[HSE06] Pt1 S8 Sn1 Zr2, sheet, with the lattice vectors of Zr2SnPtSe8: theoretical band-gap energy = 1.76 eV
[HSEsol] cubic perovskite LaCoO3, P = 10 GPa: theoretical band-gap energy = 2.15 eV; vs observed: LaCoO3 (R-3c) at ambient pressure: band gap = 0.3 eV
[PBE] Co2 Cu1 Nb1 (P4/mmm, tetragonal): theoretical band-gap energy = 0.00 eV
[PBE] ZrTiGe2 (Amm2), +0.75% uniaxial strain along [100]: theoretical band-gap energy = 0.00 eV
[r2SCAN] 3R-CuInO2, uniaxial strain ε = -1% along [0001]: theoretical band-gap energy = 0.73 eV
[PBE] Ag3 In4 Sb1 (Pm, monoclinic), +0.75% [100]/[010] shear strain: theoretical band-gap energy = 0.00 eV
[HSE06@PBE] CaCdF4 (P4/nmm): theoretical band-gap energy = 4.14 eV
[HSE06+D3(BJ)] 6H-ZnSe (P63mc, hexagonal), [1-100] axis strained by +3%, remaining dimensions unchanged: theoretical band-gap energy = 2.36 eV; vs observed: unstrained ZnSe (F-43m): band gap = 2.58 eV (298 K)
[HSE06] AlB2N3 (Cc): theoretical band-gap energy = 4.58 eV
[r2SCAN] Bi1 K1 O6 Ti2 (Fm-3m, cubic): theoretical band-gap energy = 1.95 eV; vs observed: K0.5Bi0.5TiO3 (alloy, P4mm): optical gap = 3.01 eV (ceramic, direct-gap Tauc plot, UV-visible Tauc plot)
[optB88-vdW] Si2CGe (I-42d), +1.5% biaxial strain in the (100) plane, other dimensions held: theoretical band-gap energy = 0.61 eV
[HSE06@PBE] Al1 Nb1 O4 (I41/a, tetragonal): theoretical band-gap energy = 5.00 eV
[PBE] Fe2 Mn1 Ni5 Pt4 (Pmm2, orthorhombic): theoretical band-gap energy = 0.00 eV
[PBE] Bi2 Fe1 O6 Sc1 (R3, rhombohedral): theoretical band-gap energy = 1.03 eV
[GW (G0W0@PBE)] Al2 Ga1 N3 (P3m1, trigonal), +1% (0001) biaxial strain: theoretical band-gap energy = 4.09 eV; vs observed: Al2 Ga1 N3 (alloy, P63mc): band gap = 4.87 eV (film, optical transmittance and reflectance)
[HSE06] CdZn3S2Se2 (R3m), +2.4% biaxial strain in the (11-20) plane: theoretical band-gap energy = 2.07 eV
[PBE+D3(BJ)] epsilon-InSe (P-6m2, hexagonal): theoretical band-gap energy = 0.28 eV; vs observed: band gap = 1.31 eV (4 K, near-band-edge photoluminescence peak)
[PBE] Nd2 O2 Sb1 (I4/mmm, tetragonal), -2% (110) biaxial strain: theoretical band-gap energy = 0.00 eV
[HSE06] Cu1 Li1 O1 (Cmme, orthorhombic): theoretical band-gap energy = 1.88 eV
[rev-vdW-DF2] Al1 Au1 Lu2 Se5 (P3m1, trigonal): theoretical band-gap energy = 0.00 eV
[PBE] HfTaC2 (P4/mmm), on the lattice of VTaC2: theoretical band-gap energy = 0.00 eV
[PBE] Bi1 Ga1 O4 (P3121, trigonal), +1.5% (0001) biaxial strain: theoretical band-gap energy = 0.99 eV
[PBEsol+D3(BJ)] Ga7 In1 S1 Se7 (P3m1, trigonal): theoretical band-gap energy = 0.81 eV
[LDA] Ga1 In3 Se3 Te1 (P3m1, trigonal) (remark: doubtful: the gap is so narrow that the bands may be crossed or inverted): theoretical band-gap energy = 0.07 eV